Calculated properties

Experiment gives unstrained PbS (halite, Fm-3m) a hole mass of 0.1 m_e (density-of-states). According to GLLB-SC, galena (PbS) (space group Fm-3m) (+2.4% uniaxial strain along [001]) has a hole mass (harmonic mean over directions) of 0.181 m_e.
At the PBEsol level, Mg1 O5 Zr2 (space group Cmcm) (-1.5% isotropic strain within the (001) plane) shows a volume of 13.1 Å³ per atom.
According to PBEsol, Co2 K1 Se2 (space group I4/mmm) has a net magnetic moment of 0.36 μB per atom.
According to r²SCAN, Ga1 Li2 Mn3 O8 (space group R3̄m) (pressurized to 12 GPa) has a volume of 9.0 Å³ per atom.
According to PET-OMat-S (machine-learned potential), ordered Hf₀.₅Ti₀.₅C (space group P4/mmm) has a volume of 11.5 Å³ per atom.
According to PBEsol, Ag1 Cu1 Li1 S2 (space group I4̄m2) (pressurized to 8 GPa) has a volume of 14.2 Å³ per atom.
According to PBE, La1 Pt2 Si2 (space group P4/nmm) has a volume of 18.5 Å³ per atom.
At the PBE level, ScAlO₃ perovskite (space group Pnma) (under biaxial strain of +2.4% in the (001) plane, other dimensions fixed) shows a lowest optical phonon at the zone centre (negative if imaginary) of 136.0 cm⁻¹, a mean electronic relative permittivity of 4.484 and a long-wavelength refractive index (mean over directions) of 2.118.
In experiments on AgI (P6mm), the volume is 34.45 Å³/atom (diffraction). According to PBE+D3, rock salt AgI has a volume of 28.4 Å³ per atom.
According to LDA, Ge2 Si1 (space group I4̄m2) (+1% isotropic strain within the (110) plane) has a volume of 21.8 Å³ per atom.
According to PET-OMAD-S+D3(BJ) (machine-learned potential), α-Si₃N₄ (uniaxial [0001] strain of +0.8%) has an energy relative to the unstrained cell of 0.741 meV/atom and a uniaxial stress, positive in tension of 2.899 GPa.
According to r²SCAN, cubic Laves phase SrPd2 (space group Fd-3m) (remark: without LO-TO splitting) has a highest zone-center phonon frequency of 211 cm⁻¹.
According to PBEsol, B7 N4 P3 (space group R3m) has a lattice constant a of 2.841 Å, a lattice constant c of 49.38 Å, a density of 3.241 g/cm³, a mean distance to the nearest neighbour of 1.655 Å, a shortest distance from P to its first shell of neighbours of 1.816 Å and a longest distance from P to its first shell of neighbours of 1.970 Å.
Experimentally, O1 S1 Zr1 (P213) has a volume of 15.40 Å³/atom (diffraction). According to rev-vdW-DF2, O1 S1 Zr1 (space group P3m1) has a volume of 17.1 Å³ per atom.
According to PET-OMAD-S (machine-learned potential), In3GaN3As (space group Amm2) has a shear modulus (Hill average) of 40.39 GPa, a Young's modulus (Hill average) of 107.6 GPa, a Poisson's ratio (Hill average) of 0.332, a Vickers hardness (empirical estimate) of 6.099 GPa, a longitudinal speed of sound in a polycrystal of 4.992 km/s and a transverse speed of sound in a polycrystal of 2.506 km/s.
At the PET-OMat-S (machine-learned potential) level, Au1 Si4 (space group Ccce) (pressurized to 2.5 GPa) shows a volume of 16.1 Å³ per atom.
At the AM05 level, rutile-type SiO₂ shows an energy relative to the P1 structure of -26.06 meV/atom.
At the PBE level, Cl6 Rb2 W1 Zr1 (space group P3̄m1) shows a calculated smallest direct gap of 0.513 eV.
Measurements on O2 Sn1 (rutile, P42/mnm) find a formation enthalpy of -138.8 kcal/mol. At the RPBE level, O2 Sn1 (space group Pna2₁) (remark: doubtful: it includes the strain energy of another functional's geometry) shows a formation energy of -1.17 eV per atom.
At the PBE level, Al1 Ga1 N1 P1 (space group Pm) shows a lattice constant a of 6.110 Å, a lattice constant b of 3.514 Å, a lattice constant c of 17.59 Å, a density of 3.738 g/cm³, a mean distance to the nearest neighbour of 2.059 Å and a β of the conventional cell of 90.02 °.
Experimentally, NaI (Fm-3m) has a band gap of 5.9 eV (at an uncertain temperature). According to r²SCAN, B2 NaI has a calculated smallest direct gap of 3.355 eV.
At the PBEsol level, Pb1 Se1 Sn1 Te1 (space group P4/mmm) (-2% isotropic strain within the (001) plane) shows a strain normal to the (001) plane of 0.196 %.
According to PBEsol, ordered GaAs₀.₅Sb₀.₅ (space group P3m1) (at the lattice parameters of In₂AsSb) (remark: doubtful) has a density of states within about 0.2 eV of the Fermi level of 0.070 states/eV per atom.
According to PBEsol, ordered Sn₀.₂₅Ge₀.₅Si₀.₂₅O₂ (space group P2/m) (+1% isotropic strain within the (001) plane) has an energy relative to the unstrained cell of 1.938 meV/atom and a mean in-plane stress, positive in tension of 3.464 GPa.